Calculations on Zr₂ZnGa₂ (Fdd2, #43) with r2SCAN yield a K0 of 121 GPa.
Calculations on LuRu2 (Fd-3m) with r2SCAN yield a K0 of 190 GPa.
Calculations on SmZrSb (I4/mmm, #139) with r2SCAN yield a K0 of 80 GPa.
Calculations on CaSiP2 (Fdd2) with r2SCAN+rVV10 yield a K0 of 65 GPa.
Calculations on HgB2O3F2 (C2) with r2SCAN+rVV10 yield a K0 of 100 GPa.
With r2SCAN, we obtain for PbSnAs₂ (P3m1, #156) a K0 of 32 GPa.
With r2SCAN, we obtain for Tl₂TeI₆ (P2₁/c, #14) a K0 of 12 GPa.
With r2SCAN, we obtain for GdYSeS (R3m) a K0 of 87 GPa.
Calculations on Li₄Sc₂P₃Cl (P-3m1, #164) with r2SCAN yield a K0 of 46 GPa.
With r2SCAN, we obtain for ScCu₄Be (R3m, #160) a K0 of 135 GPa.
With r2SCAN+rVV10, we obtain for Tl₂MgBr₄ (Cmmm, #65) a K0 of 18 GPa.
Calculations on TiNi₂Rh (P4/mmm, #123) with r2SCAN yield a K0 of 220 GPa.
Calculations on Rb₂NaAu₃Bi₂ (R3m, #160) with r2SCAN+rVV10 yield a K0 of 24 GPa.
Calculations on Re₃Pt (P6₃/mmc, #194) with PBE yield a K0 of 329 GPa.
Calculations on NiPt₄Ga₃ (Pbam, #55) with PBE yield a K0 of 181 GPa.
Calculations on Cs2RbInO3 (C2/m) with r2SCAN+rVV10 yield a K0 of 37 GPa.
Experiment gives ZrO2 (P21/c) a bulk modulus of 159 GPa (powder, 298 K, synchrotron X-ray diffraction under hydrostatic pressure). With r2SCAN, we obtain for monoclinic ZrO₂ (P2₁/c, #14) a K0 of 189 GPa.
Calculations on Gd₂Be₂O₅ (C2/c, #15) with PBE yield a K0 of 144 GPa.
With r2SCAN+U, we obtain for Be4Al5Mo3O16 (Pm) a K0 of 222 GPa.
Calculations on HgCr₂O₄ (Fd-3m, #227) with PBE yield a K0 of 158 GPa.
Calculations on Ca₃BN₃ (P4/mmm, #123) with r2SCAN yield a K0 of 88 GPa.
With r2SCAN+rVV10, we obtain for PaUO₄Cl₂ (P2₁/m, #11) a K0 of 53 GPa.
With r2SCAN+rVV10, we obtain for Na2Mn3C9Cl8 (P-3m1) a K0 of 56 GPa.
With r2SCAN, we obtain for Cu3Al (I4/mmm) a K0 of 152 GPa.
Experimentally, Nb3Al (Pm-3n) has a bulk modulus of 177 GPa (powder). With r2SCAN, we obtain for A15 Nb₃Al (Pm-3n, #223) a K0 of 168 GPa.
Calculations on LiThCu₂P₂ (P-3m1, #164) with r2SCAN yield a K0 of 61 GPa.
With r2SCAN, we obtain for CsRu₂P₂ (I4/mmm, #139) a K0 of 58 GPa.
Calculations on NaCaAs (Pnma, #62) with r2SCAN+rVV10 yield a K0 of 42 GPa.
When PbI2 (P-3m1) is measured, the bulk modulus is 15.3 GPa. With r2SCAN+rVV10, we obtain for 6R-PbI₂ a K0 of 14 GPa.
Calculations on TiTa₃B₂N₂ (Amm2, #38) with r2SCAN yield a K0 of 308 GPa.
With r2SCAN, we obtain for WO₂ (P2₁, #4) a K0 of 252 GPa.
Calculations on elpasolite K₂NaInF₆ with r2SCAN yield a K0 of 47 GPa.